GGA-PBEsol predicts that a two-dimensional (2D) nanosheet of lead diiodide (PbI<sub>2</sub>) (+1% biaxial strain in its plane) has a lowest Γ-point phonon frequency excluding acoustic modes (imaginary reported as negative) of 60.82 cm⁻¹. PET-OMAD-S (machine-learned potential) predicts that SSe<sub>2</sub>Sn<sub>4</sub>Te (space group #12) (remark: without LO-TO splitting) has a highest phonon wavenumber at q = 0 (without LO–TO splitting) of 167 cm⁻¹. PBE+D3(BJ) predicts that PtSSe (space group #164) (P-3m1 order with 12% unlike pairs) has a configurational energy relative to the ordered P3m1 structure containing 25% unlike pairs of -1.529 meV/atom. GGA-PBEsol gives CdZnTe<sub>2</sub> (cadmium zinc telluride) (space group #115) (+2.4% biaxial strain in the (110) plane, other dimensions held) a mean NN distance of 2.727 angstrom, a min. Cd–1NN distance of 2.837 angstrom and a distance from Cd to its farthest first-shell neighbor of 2.837 angstrom. GGA-PBEsol predicts that CN<sub>2</sub>Nb<sub>2</sub>Zr (space group #139) (+1.5% biaxial strain in the (110) plane) has an atomic volume of 11.4 A^3/atom. GFN1-xTB (tight binding) gives Nb2S3Se (space group P3m1) (-1% biaxial strain in the (0001) plane) a density of electronic states g(E) within roughly 0.2 eV on either side of the Fermi level of 1.454 states/eV per atom, an E(ε) − E(0) of 0.953 meV/atom and an average in-plane normal stress (+ tensile, − compressive) of -1.189 GPa. vdW-DF-cx gives WMoP2Br2 (space group P-6m2) a density of electronic states g(E) within roughly 0.2 eV on either side of the Fermi level of 0.990 states/eV per atom. GLLB-SC gives Ge<sub>2</sub>HfO<sub>8</sub>Ti (space group #12) (-1% biaxial strain in the (010) plane) a calculated direct band gap of 3.551 eV. GGA-PBE gives a two-dimensional (2D) nanosheet of GeO<sub>2</sub>Sn (+2.4% uniaxial strain along a shortest lattice vector, other dimensions held) a calculated electronic band gap of 2.89 eV. GGA-PBE gives MgZn<sub>4</sub>Se<sub>5</sub> (magnesium zinc selenide) (space group #160) an E<sub>form</sub> of -0.81 eV atom⁻¹. PBE+D3(BJ) gives Au<sub>6</sub>GaAlF<sub>12</sub> (gold gallium aluminum fluoride) (space group #166) (at 20 GPa) a calculated direct band gap of 0.162 eV. GGA-PBEsol gives ClHLi<sub>2</sub> (space group #166) (+3% uniaxial strain along [1-100]) (remark: without LO-TO splitting) a highest phonon wavenumber at q = 0 (without LO–TO splitting) of 747 cm⁻¹. MACE-MPA-0 (machine-learned potential) gives NdMn<sub>2</sub>Si<sub>2</sub> (neodymium manganese silicide) (space group #139) (+2.25% uniaxial strain along [110]) an atomic volume of 17.0 A^3/atom. Measurements on unstrained NdMn2Si2 (I4/mmm) find a volume of 16.80 Å³/atom (diffraction). CHGNet 0.3.0 (machine-learned potential) predicts that BLaNNi (space group #129) (+2.4% biaxial strain in the (110) plane) has an atomic volume of 13.4 A^3/atom. In the lab, unstrained BLaNNi (P4/nmm) shows a volume of 13.29 Å³/atom (diffraction). PBEsol+U predicts that CoNi<sub>2</sub>WO<sub>6</sub> (cobalt nickel tungsten oxide) (space group #146) (at 6 GPa) has a net magnetic moment μ of 0.30 Bohr magnetons per atom. PBE+D3(BJ) predicts that selenium (Se) (space group #152) (+2% uniaxial strain along [0001]) (remark: without LO-TO splitting) has a highest phonon wavenumber at q = 0 (without LO–TO splitting) of 197 cm⁻¹. Experimentally, unstrained Se (trigonal, P3121) has a highest zone-centre phonon of 237 cm⁻¹ (A1 Raman). GGA-PBEsol predicts that BaPb (space group Cmcm) has a distance from Pb to its farthest first-shell neighbor of 3.106 angstrom. GGA-PBEsol predicts that scandium aluminate (ScAlO<sub>3</sub>) (space group #160) has a conduction-band effective mass of 1.54 m_0. PET-OMat-S (machine-learned potential) predicts that CdZnO<sub>2</sub> (cadmium zinc oxide) (space group #26) (+1.5% biaxial strain in the (010) plane) has an E(ε) − E(0) of 2.358 meV/atom and an average in-plane normal stress (+ tensile, − compressive) of 1.773 GPa. CHGNet 0.3.0 (machine-learned potential) gives LuNi4Sn (space group F-43m) (+1.5% biaxial strain in the (001) plane, other dimensions held) an E(ε) − E(0) of 5.805 meV/atom and an average in-plane normal stress (+ tensile, − compressive) of 4.205 GPa. r2SCAN meta-GGA predicts that Ba2MnFeO6 (space group P4/mmm) has a density of electronic states g(E) within roughly 0.2 eV on either side of the Fermi level of 0.105 states/eV per atom, a spin polarization near the Fermi level of 80.62 % and a largest atomic spin magnetic moment of 3.154 Bohr magnetons. SevenNet-0 (machine-learned potential) predicts that SrAu2S4 (space group I41/a) (remark: without LO-TO splitting) has a highest phonon wavenumber at q = 0 (without LO–TO splitting) of 358 cm⁻¹. MS2 predicts that a two-dimensional (2D) nanosheet of SSeSn (remark: doubtful) has a VBM depth below vacuum of 6.28 eV. PBE+U gives GdRuC<sub>4</sub> (gadolinium ruthenium carbide) (space group #55) an E<sub>form</sub> of 0.55 eV atom⁻¹. HSE06@PBE gives hexagonal GST-147 (space group #164) (+1% uniaxial strain along [0001]) (remark: doubtful: the step to a band edge, which was taken from another method's bands, may not hold here) a calculated direct band gap of 0.332 eV. PET-OMat-S (machine-learned potential) gives intermetallic RhAl<sub>3</sub> (space group #221) (+2% uniaxial strain along [111]) a lowest Γ-point phonon frequency excluding acoustic modes (imaginary reported as negative) of 95.23 cm⁻¹. GGA-PBE gives CNTa<sub>4</sub> (space group #149) a density of electronic states g(E) within roughly 0.4 eV on either side of the Fermi level of 0.321 states/eV per atom. r2SCAN meta-GGA gives aluminum nitride (AlN) (space group #194) a calculated electronic band gap of 2.34 eV. Experiment gives AlN (hexagonal, P63mc) a band gap of 5.9 eV (293 K). LDA (VWN) predicts that HfNb<sub>3</sub>Si<sub>4</sub> (hafnium niobium silicide) (space group #47) (at 4 GPa) has a density of electronic states g(E) within roughly 0.2 eV on either side of the Fermi level of 0.481 states/eV per atom. GGA-PBE gives rock-salt tantalum monocarbide a cell parameter a of 4.476 angstrom, a density of 14.29 g/cm3 and a mean NN distance of 2.238 angstrom. In experiments on TaC (Fm-3m), a = 4.454 Å (cubic) and the density is 14.48 g/cm³ (theoretical (fully dense)). GGA-PBEsol predicts that Cd<sub>2</sub>Hg<sub>3</sub>Se<sub>2</sub>Te<sub>3</sub> (space group #44) (-1.5% biaxial strain in the (001) plane) has a cell parameter a of 4.441 angstrom, a length of lattice vector b of 4.442 angstrom, a lattice parameter c of 32.23 angstrom, a density of 7.144 g/cm3, a mean NN distance of 2.718 angstrom and a min. Se–1NN distance of 2.657 angstrom. GGA-PBE predicts that KNaCo4Se4 (space group C2/m) (-1.5% biaxial strain in the (001) plane) has a net magnetic moment μ of 0.40 Bohr magnetons per atom.